First-principles data

Formula	Space group	Functional	Remark	Highest zone-center phonon frequency [cm-1]	experiment
scheelite-type LaAsO4	-	DFT-HSE06	without LO-TO splitting	847	-
strontium tantalum oxide (SrTa2O6)	Pnma	DFT-r2SCAN	without LO-TO splitting	910	-
Gd2TiO5	P21/c	DFT-HSE06	without LO-TO splitting	848	-
sodium strontium oxide (Na2SrO2)	P-3m1	DFT-r2SCAN	without LO-TO splitting	408	-
calcium magnesium aluminum oxide (CaMg2Al6O12)	P-6	DFT-HSE06	without LO-TO splitting	799	-
Pb2BeSi2O7	P42/mnm	DFT-r2SCAN	without LO-TO splitting	1053	-
MgZrO3	R3c	DFT-HSE06	without LO-TO splitting	752	-
strontium platinum tin oxide (Sr7PtSn8O24)	P4mm	r²SCANh	without LO-TO splitting	783	-
Mg2Te3O8	C2/c	DFT-r2SCAN	without LO-TO splitting	785	-
CTGS (Ca3Ga3TaSi2O14)	-	DFT-HSE06	without LO-TO splitting	1007	-
La2MgHfO6	P21/c	DFT-r2SCAN	without LO-TO splitting	693	-
hafnium tin oxide (Hf3SnO8)	P-1	DFT-r2SCAN	without LO-TO splitting	783	-
LaBO3	Pnma	DFT-HSE06	without LO-TO splitting	1407	-
zinc hafnium tantalum oxide (ZnHfTa2O8)	C2/c	DFT-HSE06	without LO-TO splitting	860	-
hafnium zirconium oxide (HfZr3O8)	I-42m	DFT-r2SCAN	without LO-TO splitting	708	-
Sr5LaAlHf3Ge2O18	C2	DFT-r2SCAN	without LO-TO splitting	827	-
Y2MgZrO6	P21/c	DFT-r2SCAN	without LO-TO splitting	684	-
NdThGeTaO8	I-4	DFT-r2SCAN	without LO-TO splitting	836	-
barium protactinium tantalum oxide (Ba3PaTa5O18)	P321	DFT-r2SCAN	without LO-TO splitting	764	-
Rb4Tl2PbHg8CdS16	F222	r²SCAN+rVV10	without LO-TO splitting	362	-
calcium yttrium oxide (Ca9Y2O12)	C2/m	DFT-HSE06	without LO-TO splitting	565	-
monoclinic LaNbO4	-	DFT-r2SCAN	without LO-TO splitting	802	highest zone-centre phonon 803 cm⁻¹ (at room temperature, by Raman spectroscopy, on a polycrystal)
HfGeO4	I41/amd	DFT-r2SCAN	without LO-TO splitting	921	-
Gd2Si2O7	Pnma	DFT-r2SCAN	without LO-TO splitting	1040	-